First-principles data

DFT (LDA) predicts that InRbO2 [R-3m, #166] (+1.5% strain applied along the [0001] axis) has a volume of 15.0 Å³/atom.
r²SCAN+SOC predicts that Mo5Nb [Cmmm, #65] has a volume of 16.0 Å³/atom.
BEEF-vdW predicts that Y4O [Pm-3m] has a volume of 24.5 Å³/atom.
PET-OMAD-S (machine-learned potential) predicts that YZnCuSi2 [I-4m2] has a volume of 16.0 Å³/atom.
When unstrained GeO2 (P42/mnm) is measured, the volume is 9.22 Å³/atom (diffraction). DFT-PBEsol gives rutile GeO2 [P42/mnm] (-1.5% biaxial strain in the (110) plane) a volume of 9.2 Å³/atom.
DFT-HSE06 gives YCaC4 [Cmmm, #65] (+3% strain applied along the [001] axis) a volume of 14.8 Å³/atom.
DFT-HSE06 predicts that ZnRu2V [P4/mmm, #123] (-1% strain applied along the [110] axis) has a volume of 13.2 Å³/atom.
DFT-PBEsol predicts that In2Ga3N5 [I-4m2] (at 2 GPa) has a volume of 12.8 Å³/atom.
DFT (LDA) gives Al5As3O3 [Pmm2, #25] a volume of 18.8 Å³/atom.
r²SCAN+rVV10+SOC gives ThK2Br6 [P-31m, #162] a volume of 39.3 Å³/atom.
MACE-MPA-0 (machine-learned potential) gives InMn2Y [R3m, #160] a volume of 20.1 Å³/atom.
BLYP gives Al2Ni4ZrY [P-6m2, #187] a volume of 16.3 Å³/atom.
MACE-MPA-0 (machine-learned potential) predicts that Mg5OTe4 [I-4m2, #119] has a volume of 28.1 Å³/atom.
When BaCO3 (Pnma) is measured, the volume is 15.19 Å³/atom (diffraction). DFT-PBEsol gives BaCO3 [Imm2] a volume of 15.9 Å³/atom.
DFT-PBEsol gives Cd4MgAgLa [P4/mmm, #123] a volume of 24.2 Å³/atom.
SevenNet-0 (machine-learned potential) gives KCdAs [P4/nmm] a volume of 28.8 Å³/atom.
DFT (LDA) gives AlBN2 [P-4m2, #115] a volume of 7.9 Å³/atom.
MS1 predicts that CaHfZrIr2 [I-4m2] has a volume of 21.9 Å³/atom.
DFT-HSE06 gives AlAgSc2 [P4/mmm, #123] a volume of 19.9 Å³/atom.
In the lab, unstrained SiC (R3m) shows a volume of 10.35 Å³/atom (diffraction). DFT-r2SCAN predicts that 4H-SiC (biaxial ε∥ = -1.5%, (11-20) plane) has a volume of 10.1 Å³/atom.
In the lab, LiF (Fm-3m) shows a volume of 8.17 Å³/atom (diffraction). HSEsol+SOC predicts that LiF [P63/mmc, #194] has a volume of 9.2 Å³/atom.
DFT-PBEsol predicts that Ga3Ru2 [I4/mmm, #139] (+1.5% strain applied along the [100] axis) has a volume of 13.7 Å³/atom.
DFT (LDA) gives H2HgNCl [Pmma, #51] (-1% strain applied along the [010] axis) a volume of 13.8 Å³/atom.
DFT-PBEsol gives CuAl2Mo [P4/mmm, #123] a volume of 13.9 Å³/atom.